With r2SCAN meta-GGA, we obtain for Sc2Ni2Au (space group P4/mbm) a shear elastic modulus of 40.4 GPa, an elastic modulus of 109 GPa, a Poisson's ratio σ of 0.35, a ρ of 8.40 g cm⁻³, a bulk modulus B of 122 GPa and a universal anisotropy factor A_U of 0.30.
Calculations on GdFeCoSi2 (space group I-4m2) with r2SCAN meta-GGA yield a bare Drude plasma energy of 3.87 eV, a lowest principal unscreened plasma frequency of 3.58 eV, a lowest plasmon excitation energy of 17.03 eV, an opaque-surface solar absorptance α_sol of 51 %, a visible light transmission (VLT) through a 10 nm film of 36 % and a spectral width of the hyperbolic regime of 0.00 eV.
Calculations on CuAu II with r2SCAN meta-GGA yield a colour parameter L* of 84, a CIELAB a* (+ red, − green) of 1, a b* of 11 and a CIELAB chroma of 11.
With r2SCAN meta-GGA, we obtain for NiAu2Sn2 (space group I41/amd) a plasma frequency of 6.21 eV, an rms electron group velocity at E_F of 8.24 ×10⁵ m/s, a ρ_0 × λ of 11.5 ×10⁻¹⁶ Ω m², a lowest free-carrier plasma energy of 5.12 eV, an ω_p,max of 6.69 eV and a ρλ product along the best axis of 10.4 ×10⁻¹⁶ Ω m².
With r2SCAN meta-GGA, we obtain for K5AmO6 (space group C2/m) a n(K 3p) per atom summed over filled states of 5.9, an occupied K 3p band center relative to the valence band maximum of -13.00 eV, a n(Am 6d) per atom summed over filled states of 1.6, an occupied Am 6d band center relative to the valence band maximum of -3.27 eV, a n(Am 5f) per atom summed over filled states of 5.7 and an occupied Am 5f band center relative to the valence band maximum of -2.31 eV.
Calculations on YSc3Zn2 (space group Pmc21) with r2SCAN meta-GGA yield a shear elastic modulus of 37.8 GPa, an elastic modulus of 95.0 GPa, a Poisson's ratio σ of 0.26, a ρ of 4.47 g cm⁻³, a bulk modulus B of 64.7 GPa and a universal anisotropy factor A_U of 0.58.
With r2SCAN meta-GGA, we obtain for NbMnCo4 (space group F-43m) a magnetic moment of 1.55 Bohr magnetons per atom.
Calculations on recoil-free γ-ray resonance absorption by ruthenium-99 in TbRu4P12 (space group Im-3) with r2SCAN meta-GGA yield a Ru isomer shift relative to Ru metal of -0.19 mm/s, an eQV_zz(Ru) of 0.68 mm/s, a V_zz at the Ru nucleus of 8.73 ×10²¹ V/m² and a (V_xx − V_yy)/V_zz at the Ru site of 0.00.
With r2SCAN meta-GGA, we obtain for Ba3Pd3In (space group Cmcm) a shortest Pd–In bond length of 2.76 Å, a minimum Pd–Pd interatomic distance of 2.89 Å and a shortest Ba–Pd bond length of 3.19 Å.
Calculations on Sm2ReC2 (space group Pnma) with r2SCAN meta-GGA yield an interband imaginary permittivity ε″ at 3 eV of 9.8 and an interband imaginary permittivity ε″ at 5 eV of 7.7.
Calculations on (ClF2)(AsF6) (space group C2/c) with r2SCAN+rVV10 yield a ΔE(VB1–VB2) of 0.00 eV.
Calculations on Sc2InAl2 (space group Cmmm) with r2SCAN meta-GGA yield a real dielectric function ε_1(633 nm) of 2.0 and an imaginary part of the dielectric function at 633 nm of 21.
Calculations on Nb4SiC2 (space group Cmcm) with r2SCAN meta-GGA (remark: metallic, and in good metals electrons carry most of the heat) yield a bulk modulus divided by modulus of rigidity of 2.00, a longitudinal speed of sound of 7.36 km/s, a transverse speed of sound of 4.03 km/s, an average sound velocity of 4.50 km/s, a Debye temperature of 560 K and a κ_min of 1.5 W m-1 K-1.
Calculations on Zr8Co2Pd (space group C2/m) with r2SCAN meta-GGA yield an interband imaginary permittivity ε″ at 3 eV of 18 and an interband imaginary permittivity ε″ at 5 eV of 10.
With r2SCAN meta-GGA, we obtain for HfMnNi6 (space group P4/mmm) a n(Hf 5d) per atom summed over filled states of 3.3, a Hf 5d-band center vs. E_F (occupied states) of -3.24 eV, a n(Mn 3d) per atom summed over filled states of 5.7, a Mn 3d-band center vs. E_F (occupied states) of -2.66 eV, a n(Ni 3d) per atom summed over filled states of 8.8 and a Ni 3d-band center vs. E_F (occupied states) of -2.10 eV.
With r2SCAN+rVV10, we obtain for CsZrSe2F (space group P2_1/m) an electron effective mass m_e* along the b direction of 0.33 mₑ and an electron effective mass at 4° from the c axis of 16 mₑ.
With r2SCAN with spin–orbit coupling, we obtain for Cs2NaScP2 (space group Ibam) a r2SCAN E_g w/ SOC of 1.53 eV.
Calculations on Fe2RuGa (space group F-43m) with r2SCAN meta-GGA yield a n(Fe 3d) per atom summed over filled states of 6.7, a Fe 3d-band center vs. E_F (occupied states) of -2.69 eV, a n(Ru 4d) per atom summed over filled states of 7.5, a Ru 4d-band center vs. E_F (occupied states) of -2.52 eV, a n(Ga 4s) per atom summed over filled states of 1.2 and a Ga 4s-band center vs. E_F (occupied states) of -7.57 eV.
With r2SCAN with spin–orbit coupling, we obtain for KRaGdWO6 (space group F-43m) a spin contribution to the magnetization of 0.54 T.
With r2SCAN meta-GGA, we obtain for Fe2GaSi (space group P4/mmm) an interband imaginary permittivity ε″ at 0.5 eV of 10, an interband imaginary permittivity ε″ at 0.75 eV of 7.9, an interband imaginary permittivity ε″ at 1 eV of 5.3, an interband imaginary permittivity ε″ at 1.25 eV of 7.4, an interband imaginary permittivity ε″ at 1.5 eV of 12 and an interband imaginary permittivity ε″ at 2 eV of 22.
Calculations on RhZn3 (space group P6_3/mmc) with r2SCAN meta-GGA yield a PDOS(E_F) of rhodium 4d orbitals per eV per atom of Rh of 0.55 and a PDOS(E_F) of zinc 3d orbitals per eV per atom of Zn of 0.011.
Calculations on SrRh4Si4 (space group P4_2/nmc) with r2SCAN meta-GGA yield a colour parameter L* of 75, a CIELAB a* (+ red, − green) of -4, a b* of 4 and a CIELAB chroma of 6.
Calculations on Mo2NCl8 (space group P2/c) with r2SCAN+U+rVV10 yield a C11 of 23.1 GPa, a C12 of 5.7 GPa, a C13 of 7.3 GPa, a C22 of 21.5 GPa, a C23 of 3.2 GPa and a C33 of 28.7 GPa.
With r2SCAN meta-GGA, we obtain for BaRu2Ge2B (space group P4/mmm) a PDOS(E_F) of barium 5d orbitals per eV per atom of Ba of 0.18, a PDOS(E_F) of ruthenium 4d orbitals per eV per atom of Ru of 0.29, a PDOS(E_F) of germanium 4s orbitals per eV per atom of Ge of 0.059, a PDOS(E_F) of germanium 4p orbitals per eV per atom of Ge of 0.29 and a PDOS(E_F) of boron 2p orbitals per eV per atom of B of 0.051.
Calculations on bismuth sulphide (space group R-3c) with r2SCAN+rVV10 yield an electron effective mass in the ab plane of 0.31 mₑ and an effective electron mass in the c direction of 0.33 mₑ. As measured, Bi2S3 (Pnma) has an electron mass of 0.76 m_e (polycrystal, 3.4e+19 carriers per cm³, 295 K).
With r2SCAN+rVV10, we obtain for NaGdPo2 (space group R-3m) an electron band mass of 0.60 mₑ.
With r2SCAN meta-GGA, we obtain for Ca2Pd5As2 (space group P4/mmm) an interband imaginary permittivity ε″ at 3 eV of 8.8 and an interband imaginary permittivity ε″ at 5 eV of 4.8.
Calculations on Sr3Ta4O12 (space group Im-3) with r2SCAN meta-GGA yield a shear elastic modulus of 111 GPa, an elastic modulus of 280 GPa, a Poisson's ratio σ of 0.26, a ρ of 7.68 g cm⁻³, a bulk modulus B of 193 GPa and a universal anisotropy factor A_U of 0.48.
With r2SCAN with spin–orbit coupling, we obtain for Cs3Zr2P5S18 (space group Cc) a valence-band spin splitting of 0.00 meV and an energy separation of the spin-split conduction bands of 0.00 meV.
Calculations on Ra2SbCl (space group R-3m) with r2SCAN+rVV10 yield a volume of 42.2 Å³ per atom.
Calculations on Cs3TlNp2Se6 (space group C2/m) with r2SCAN+rVV10 yield a volume of 34.3 Å³ per atom.
Calculations on sodium metatantalate (space group Cmcm) with HSE06 hybrid DFT yield a computed direct band gap of 3.93 eV, a computed E_gap with SO coupling of 3.82 eV and a computed direct band gap with SOC of 3.85 eV. When NaTaO3 (orthorhombic perovskite, Pnma) is measured, the band gap is 4.0 eV. When NaTaO3 (perovskite, Pnma) is measured, the band gap is 4.0 eV (approximate).